First-principles data

According to r2SCAN+D3(BJ), YZnAsO (space group R3̄m) has a computed smallest valence-to-conduction band gap at the same k-point of 1.220 eV. As measured, YZnAsO (P4/nmm) has a band gap of 1.9 eV (optical).
At the r2SCAN level, CoNi₅ (space group P4/mmm) (+0.8% strain applied along the [110] axis) shows a lowest optical-branch frequency at the BZ center (negative for an imaginary mode) of 112.2 1/cm.
At the MS2 level, Ag₃BiSe₄ (space group P4̄3m) shows a volume per atom of 28 Å³/atom.
At the MACE-MPA-0 (machine-learned potential) level, BaCa8P6 (space group R-3) shows a volume per atom of 28 Å³/atom.
According to MACE-MPA-0 (machine-learned potential), CaTlSbBr2Cl4 (space group C2) (+3% uniaxial strain along [001]) has a volume per atom of 37 Å³/atom.
According to PET-MAD-S 1.6 (machine-learned potential), AlB2-type vanadium diboride (applied [0001]–[11̄00] shear of +4.5%) has a lowest optical-branch frequency at the BZ center (negative for an imaginary mode) of 417.7 1/cm.
At the vdW-DF3-opt1 level, CuInSn (space group R-3m) shows a density of states within about 0.2 eV of the Fermi energy of 0.390 states/eV per atom.
At the WC level, Mg₂ScAu (space group F4̄3m) shows a density of states within about 0.2 eV of the Fermi energy of 0.505 states/eV per atom and a ⟨vF⟩ of 3.866 10⁵ m/s.
According to N12-SX, Hf2TiSe3Te3 (space group P3m1) (at 1 GPa) has a computed energy gap of 0.0 eV.
According to r2SCAN, ordered NbAs₀.₁₂₅P₀.₈₇₅ (space group Cmm2) has a volume per atom of 16 Å³/atom.
At the r2SCAN+SOC level, La3Te2S (space group P-3m1) (at 2 GPa) shows a volume per atom of 30 Å³/atom.
At the SevenNet-l3i5 (machine-learned potential) level, TiV₂C₂ (space group R3̄m) shows a c44 of 86.34 GPa, a Poisson's ratio (Voigt–Reuss–Hill average) of 0.229, an aggregate compressional wave velocity VP of 7.133 km s⁻¹, a transverse wave speed cT in a polycrystalline solid of 4.230 km s⁻¹ and a Debye temperature derived from elastic moduli of 630.0 K.
At the evGW@r2SCAN level, Sc₃GaAl₂N₆ (space group P3m1) shows a computed energy gap of 4.8 eV.
At the r2SCAN level, Mg₄Zn₃In (space group P4/mmm) shows a density ρ of 4.514 g/cm3, an avg. NN distance rNN of 2.902 Å, an a-axis lattice constant of 4.330 Å, a length of lattice vector c of 8.009 Å and an average distance from the Zn site to the atoms in its nearest-neighbour shell of 3.010 Å.
At the MGGAC level, In₃P₂As (space group Imm2) shows a hole eff. mass (directional harmonic avg.) of 0.211 m_0.
According to HSE12s, MgRhCuGa (space group F4̄3m) has a c44 of 76.92 GPa and a Poisson's ratio (Voigt–Reuss–Hill average) of 0.364.